Calculated properties

1. CO2 [P42/mnm], at a pressure of 4 GPa: HSE06+D3 lowest zone-center optical phonon frequency (negative if imaginary) 134.0 cm⁻¹
2. InAl3N3As [Pm]: r²SCAN volume 14.1 Å3/atom
3. BaCdOS [P63mc]: mBJ computed energy gap 3.35 eV
4. Mo2Co [I4/mcm]: HSE lowest zone-center optical phonon frequency (negative if imaginary) -35.93 cm⁻¹
5. NaAlSe2 [C2], ε_[010] = +2.4%, uniaxial: r²SCAN volume 37.5 Å3/atom [experiment: unstrained NaAlSe2 (C2/c): volume 24.88 Å³/atom (diffraction)]
6. LiICl2 [P63/mmc]: HSE computed minimum direct band gap 2.038 eV, hole conductivity effective mass (directional harmonic mean) 0.960 m0
7. LaRhNiP2 [I-4m2]: GGA-PBEsol elastic stiffness coefficient c33 201.0 GPa, elastic stiffness coefficient c44 89.82 GPa, ħω_p (directional average) 3.888 eV, bare in-plane plasma frequency ω_p,ab 3.149 eV, Drude plasma energy ħω_p along the c axis 5.052 eV, directionally averaged resistivity–mean free path product 13.13 10⁻¹⁶ Ω m²
8. Ag2HfCl6 [P-31m]: LDA ΔE_f -1.35 eV per atom
9. SrZnSi [P63/mmc]: GGA-PBEsol ΔE_f -0.46 eV per atom
10. CaPdIn5 [P4/mmm]: GGA-PBEsol DOS near E_F (about ±0.2 eV) 0.365 states/eV per atom, shear modulus (VRH average) 27.45 GPa, Young's modulus E in the Hill approximation 71.29 GPa, elastic stiffness coefficient c11 106.5 GPa, elastic stiffness coefficient c12 30.61 GPa, elastic stiffness coefficient c13 39.99 GPa
11. Cs2NaRhCl6 [P-3m1]: PET-OMAD-S (machine-learned potential) ΔE_f -1.51 eV per atom
12. Pt5InGa [P4/mmm]: r²SCAN DOS near E_F (about ±0.2 eV) 0.641 states/eV per atom
13. Rb2Zn2OSe2 [C2/m], -2% uniaxial strain along [100]: r²SCAN static dielectric constant 9.6
14. Ti2WC2Si [P-6m2]: PET-MAD-S 1.6 (machine-learned potential) (remark: without LO-TO splitting) ω_max(Γ) 649 cm⁻¹
15. CuBaF3 [Pm-3m]: LDA (remark: doubtful: it includes the strain energy of another functional's geometry) ΔE_f -2.68 eV per atom
16. NaRa2O6Br [Fm-3m], -0.5% biaxial strain parallel to (001): LAK elastic strain energy 0.452 meV atom⁻¹, avg. in-plane stress (+ = tension) -0.719 GPa
17. Sc2Au4ZnGa [P4/mmm]: WC (remark: doubtful: it includes the strain energy of another functional's geometry) ΔE_f -0.65 eV per atom
18. rock salt TiC [Fm-3m], ε_[001] = -1.5%, uniaxial: LDA DOS near E_F (about ±0.2 eV) 0.143 states/eV per atom, elastic strain energy 3.884 meV atom⁻¹, axial stress under uniaxial loading (tensile positive) -8.875 GPa
19. Hf2ZrAlC4 [Pmmm]: GGA-PBEsol ΔE_f -0.51 eV per atom
20. TaPd2 [Cmcm], +1.6% biaxial strain in the (001) plane, other dimensions held: r²SCAN DOS near E_F (about ±0.2 eV) 0.461 states/eV per atom
21. Ga2Al2N3P [P3m1], -0.8% biaxial strain parallel to (0001): vdW-DF2 volume 13.6 Å3/atom
22. Ru6GeSi2 [P-6]: r²SCAN DOS near E_F (about ±0.2 eV) 0.646 states/eV per atom
23. Ti2Si3C5 [P3m1]: r2SCAN-L (remark: doubtful) CBM effective mass 1.73 m0
24. In4BiSb3 [P-43m]: r²SCAN volume 36.1 Å3/atom
25. Mg2YSi2 [P4/mmm]: HSE volume 20.1 Å3/atom
26. PdPtGe [P63mc]: PET-OMat-S (machine-learned potential) volume 16.3 Å3/atom
27. Li3CeBi2 [P-3m1], +1.5% biaxial strain parallel to (10-10): GGA-PBEsol total magnetic moment per atom 0.17 μB per atom
28. Rb3AuI2 [I4/mmm]: HISS+SOC elastic stiffness coefficient c33 23.71 GPa, elastic stiffness coefficient c44 2.98 GPa, ν (Hill average) 0.281, longitudinal acoustic velocity (polycrystalline average) 2.045 km s⁻¹, polycrystalline transverse sound velocity 1.129 km s⁻¹, elastic Debye temperature θ_D 102.3 K
29. PbGeSi2O8 [Immm]: r²SCAN computed energy gap 2.23 eV
30. CsLuO2 [P63/mmc]: r2SCAN+D3(BJ)-ATM volume 17.5 Å3/atom
31. Cs2OsO2F4 [C2/m]: GGA-PBEsol (remark: doubtful) static dielectric constant 8.6
32. LaIr2Al2 [I4/mmm]: vdW-DF3-opt2 volume 18.9 Å3/atom